| formula | space group | case | expt. | method | remark | result |
|---|---|---|---|---|---|---|
| HfZrTi₂Ge₂ | P2₁/m | 2/2 superlattice | - | WC | doubtful: it includes the strain energy of another functional's geometry | energy of formation -0.77 eV/atom |
| SrFeO₂ | Cmcm | - | - | r²SCAN+rVV10 | doubtful: it includes the strain energy of another functional's geometry | energy of formation -2.20 eV/atom |
| Ta₄ReWCr₂ | Pmm2 | - | - | DFT (r2SCAN) | - | energy of formation -0.10 eV/atom |
| Sc6Ru4FeCo | Pmmm | 1 + 1 superlattice | - | DFT (PBEsol) | - | volume 15.6 Å³/atom |
| AgAuO₂ | P2/m | 1/1 superlattice | - | DFT (r2SCAN) | - | median energy of the optical transitions 1.701 eV |
| SrIrRhB2 | P2/c | 2 + 2 superlattice | - | OFR2 | - | density of states within about 0.4 eV of the Fermi level 0.210 states/eV per atom |
| YGe2 | I41/amd | - | - | DFT (r2SCAN) | - | energy of formation -0.58 eV/atom |
| C15 LaOs₂ | Fd3̄m | - | - | PET-MAD-S 1.6 (machine-learned potential) | - | bulk modulus 146 GPa |
| Zr₈NiPtGa₂ | P422 | - | - | HSE03 | - | computed band gap 0.00 eV |
| ReMoB2 | P2/c | 2 + 2 superlattice | - | DFT (r2SCAN) | - | density 12.44 g/cm³; mean distance to the nearest neighbour 2.072 Å; lattice constant a 4.373 Å; lattice constant b 4.374 Å; lattice constant c 8.754 Å; β of the conventional cell 104.4 ° |
| BaSrAu2Si2 | P-6m2 | 1 + 1 superlattice | - | hybrid DFT (HSE06) | - | computed band gap 0.00 eV |
| Ti₂Rh | C2/m | - | - | DFT (r2SCAN) | - | mean distance from Ti to its 8 nearest neighbours 2.736 Å |
| InSb2 | P6/mmm | - | - | DFT (r2SCAN) | - | density of states within about 0.4 eV of the Fermi level 0.498 states/eV per atom |
| MoAs2 | P63/mmc | - | - | MACE-MPA-0 (machine-learned potential) | doubtful: it relaxed to a cell whose proportions differ from the given one's by over 8% | energy of formation -0.20 eV/atom |
| IrGa | Pnma | - | IrGa (Pm-3m): formation enthalpy = -86.6 kJ/mol (298 K, direct synthesis calorimetry) | PET-OMat-S (machine-learned potential) | - | energy of formation -0.30 eV/atom |
| HfPtCo2Ni2 | P-4m2 | 2 + 2 superlattice | - | SevenNet-0 (machine-learned potential) | - | energy of formation -0.48 eV/atom |
| Sr₄SeSTe₂ | Pmm2 | - | - | PET-OMat-S (machine-learned potential) | - | volume 33.8 Å³/atom |
| ordered Ta₀.₅Nb₀.₅Al₃ | P4/mmm | 1/1 superlattice | - | hybrid DFT (HSE06) | - | volume 15.7 Å³/atom |
| Sc₃Sb₂Te | P3̄m1 | - | - | HSE12 | - | density of states within about 0.4 eV of the Fermi level 0.298 states/eV per atom |
| LaPdGaN | P4/nmm | - | - | WC | - | density of states within about 0.4 eV of the Fermi level 0.345 states/eV per atom |
| NbVFe | P4/mmm | 1 + 1 superlattice | - | DFT (PBEsol) | - | shear modulus (Hill average) 59.63 GPa; Young's modulus (Hill average) 162.9 GPa; Poisson's ratio (Hill average) 0.366; longitudinal speed of sound in a polycrystal 5.900 km/s; transverse speed of sound in a polycrystal 2.711 km/s; elastic Debye temperature 380.8 K |
| LaZrScSi | Amm2 | 1/1 superlattice | - | DFT (PBEsol) | - | density of states within about 0.4 eV of the Fermi level 1.199 states/eV per atom |
| ordered InAs₀.₅P₀.₅ | P4/nmm | 2/2 superlattice | - | DFT (r2SCAN) | - | energy of formation -0.12 eV/atom |
| Zr₃AlC | Pm3̄m | - | - | DFT (PBEsol) | - | energy of formation -0.59 eV/atom |